Computed values

Q: What does DFT (LDA) give for 1T-PtS₂?
A: The energy of formation is -0.47 eV per atom.
In the lab, PtS2 (P-3m1) shows a formation enthalpy of -108.8 kJ/mol.

Q: What does revTPSS give for cubic Laves phase TaCo₂?
A: The energy of formation is -0.24 eV per atom.

Q: What does HSEsol give for monoclinic K₂AgIn₃Se₆ (space group C2/c)?
A: The energy of formation is -0.88 eV per atom.

Q: What does PBE0 give for GdAs (space group Fm-3m)?
A: The energy of formation is -1.71 eV per atom.
In the lab, it shows a formation enthalpy of -74.4 kcal/mol (NaCl structure).

Task: estimate the BLYP result for monoclinic ZrS₃ (space group P2₁/m) (remark: it relaxed far from the starting structure).
Answer: energy of formation -1.24 eV per atom
When it is measured, the formation enthalpy is -619.8 kJ/mol (powder, assessed value from Chemical Thermodynamics of Zirconium).

Task: estimate the DFT (LDA) result for CsCl-type TmZn.
Answer: energy of formation -0.36 eV per atom

Task: estimate the vdW-DF-cx result for Tl3AsS4 (space group Pnma).
Answer: energy of formation -0.30 eV per atom

Task: estimate the RPBE result for monoclinic Ga₄SnSe₇ (space group Pc).
Answer: energy of formation -0.56 eV per atom

Task: estimate the rVV10 result for monoclinic In₆S₇ (space group P2₁/m).
Answer: energy of formation -0.57 eV per atom

Task: estimate the revPBE+D3 result for cubic Cs₂AgBiBr₆ (space group Fm-3m).
Answer: energy of formation -1.13 eV per atom

Task: estimate the BLYP result for orthorhombic CuGeO₃ (remark: it relaxed far from the starting structure).
Answer: energy of formation -1.23 eV per atom

Q: What does HSE06+D3 give for orthorhombic Ba₂TiGe₂O₈ (space group Cmm2)?
A: The energy of formation is -2.63 eV per atom.

Q: What does DFT-PBE give for orthorhombic K₂O₂ (space group Cmce)?
A: The energy of formation is -1.05 eV per atom.
When it is measured, the formation enthalpy is -494.1 kJ/mol (298.15 K).

Q: What does DFT-r2SCAN give for rhombohedral NaYbS₂ (space group R-3m)?
A: The energy of formation is -1.92 eV per atom.

Q: What does BLYP give for monoclinic WO2 (space group P21/c)?
A: The energy of formation is -2.07 eV per atom.
Experiment gives WO2 (P21/c) a formation enthalpy of -570 kJ/mol (298 K).

Task: estimate the optB88-vdW result for alpha-K₂Hg₃Sn₂S₈.
Answer: energy of formation -0.58 eV per atom

Q: What does MACE-MPA-0 (a learned potential that was trained on PBE), at its own relaxed structure and not DFT's give for half-Heusler HfNiSn (space group F-43m)?
A: The energy of formation is -0.63 eV per atom.

Q: What does revPBE+D3 give for KYbSiS4 (space group P21)?
A: The energy of formation is -1.36 eV per atom.

Q: What does DFT-PBE give for orthorhombic CsSc(SeO₃)₂ (space group Pnma)?
A: The energy of formation is -1.75 eV per atom.

Task: estimate the PET-OMat (a learned potential that was trained on PBE), at its own relaxed structure and not DFT's result for Ir2S3 (space group Pbcn).
Answer: energy of formation -0.35 eV per atom
When Ir2S3 (Pbcn) is measured, the formation enthalpy is -234 kJ/mol, or -0.485 eV/atom.

Task: estimate the DFT (LDA) result for sulvanite Cu3VS4 (space group P-43m).
Answer: energy of formation -0.64 eV per atom

Q: What does HSE06, corrected for spin-orbit coupling give for PtAs2 (space group Pa-3)?
A: The energy of formation is -0.65 eV per atom.
Experiment gives it a formation enthalpy of -176 kJ/mol (give or take 0.051, at 298 K, from decomposition pressures by torsion effusion).

Task: estimate the DFT-PBEsol result for orthorhombic alpha-CuSCN.
Answer: energy of formation 0.18 eV per atom

Task: estimate the LAK result for orthorhombic Ag₈SiS₆.
Answer: energy of formation -0.38 eV per atom

Task: estimate the LAK result for Ta4AlC3 (space group P63/mmc).
Answer: energy of formation -0.59 eV per atom

Q: What does r2SCANh give for σ-Ta₂Al?
A: The energy of formation is -0.34 eV per atom.
When Ta2Al (P42/mnm) is measured, the formation enthalpy is -34.2 kJ/mol (298 K, Knudsen effusion mass spectrometry).

Q: What does DFT-PBEsol give for Cs2Hg3S4 (space group Ibam)?
A: The energy of formation is -0.62 eV per atom.

Task: estimate the HSE06+D3 result for rock-salt TaC.
Answer: energy of formation -0.77 eV per atom
Measurements on TaC (Fm-3m) find a formation enthalpy of -150.7 kJ/mol (fcc, 298 K).

Q: What does HSE06+D3 give for trigonal CaZn₂N₂ (space group P-3m1)?
A: The energy of formation is -0.53 eV per atom.

Task: estimate the DFT (LDA) result for cubic PrB₆ (space group Pm-3m).
Answer: energy of formation -0.48 eV per atom

Q: What does vdW-DF-cx give for inverse spinel MgFe₂O₄ (space group Imma)?
A: The energy of formation is -1.80 eV per atom.
As measured, MgFe2O4 (alloy, Fd-3m) has a formation enthalpy of -1441 kJ/mol (298.15 K, assessed experimental thermochemistry).

Q: What does optB88-vdW give for AuBe5-type ZrNi5 (space group F-43m)?
A: The energy of formation is -0.35 eV per atom.
Measurements on ZrNi5 (F-43m) find a formation enthalpy of -209.9 kJ/mol (powder, calorimetry).